PbSnCl4 (#166) by r2SCAN+rVV10 → mean atomic volume 29.4 Å³ per atom
rock-salt scandium nitride, -2% isotropic strain within the (001) plane by GGA-PBEsol → mean atomic volume 10.8 Å³ per atom; vs lab value: unstrained ScN (Fm-3m): volume 11.39 Å³/atom (diffraction)
cristobalite-type germanium dioxide (#92), +0.8% isotropic strain within the (110) plane by GGA-PBEsol → mean atomic volume 15.0 Å³ per atom; vs lab value: unstrained GeO2 (P42/mnm): volume 9.21 Å³/atom (diffraction)
Ta3VO10 (#38) by PET-OMat-S (machine-learned potential) → mean atomic volume 16.9 Å³ per atom
YLuAl2O6 (#121) by MACE-MPA-0 (machine-learned potential) → mean atomic volume 10.1 Å³ per atom
W3Mo3B2P2 (Amm2) by PET-MAD-S 1.6 (machine-learned potential) → mean atomic volume 12.8 Å³ per atom
HfSnGe2O8 (#82) by GGA-PBEsol → mean atomic volume 10.3 Å³ per atom
SrBaRu2O6 (#225) by GGA-PBE → mean atomic volume 12.8 Å³ per atom
HfTiO4 (hafnium titanate) (#119) by LDA → mean atomic volume 12.3 Å³ per atom
Ba2NbRuO6 (Fm-3m) by SevenNet-l3i5 (machine-learned potential) → mean atomic volume 13.9 Å³ per atom
Ti3CN2 (#71), -1.2% isotropic strain within the (010) plane by r²SCAN → mean atomic volume 9.5 Å³ per atom
GaInY2N4 (#10) by LDA → mean atomic volume 12.5 Å³ per atom
InGa3Te2Se2 (#156), pressurized to 1 GPa by LDA → mean atomic volume 26.8 Å³ per atom
Ti2ZrSnO8 (#82), uniaxially strained by -1.2% along [001] by PET-OMAD-S+D3(BJ) (machine-learned potential) → mean atomic volume 10.3 Å³ per atom
BaSrMo2O6 (#123), +2% isotropic strain within the (110) plane by GGA-PBEsol → mean atomic volume 13.0 Å³ per atom
InAlP2 (#156), uniaxially strained by +3% along [1-100] by SevenNet-l3i5 (machine-learned potential) → mean atomic volume 23.9 Å³ per atom
Nb4AsP3 (#5), -2% isotropic strain within the (010) plane by PET-MAD-S 1.6 (machine-learned potential) → mean atomic volume 16.1 Å³ per atom
CaWO3 (#221), pressurized to 6 GPa by r²SCAN → mean atomic volume 12.0 Å³ per atom
B1 lithium fluoride by GGA-PBEsol → mean atomic volume 8.3 Å³ per atom; vs lab value: volume 8.17 Å³/atom (diffraction)
W3MoO12 (#38) by r²SCAN → mean atomic volume 14.0 Å³ per atom
Rb2V2Zn5Sb2 (#63) by GGA-PBE → mean atomic volume 27.2 Å³ per atom
NbSSe (#156) by PBE+D3(BJ) → mean atomic volume 20.0 Å³ per atom
FeSiAs (F-43m) by r²SCAN → mean atomic volume 13.8 Å³ per atom
2H-aluminum phosphide, uniaxially strained by -1% along [1-100] by BLYP → mean atomic volume 22.0 Å³ per atom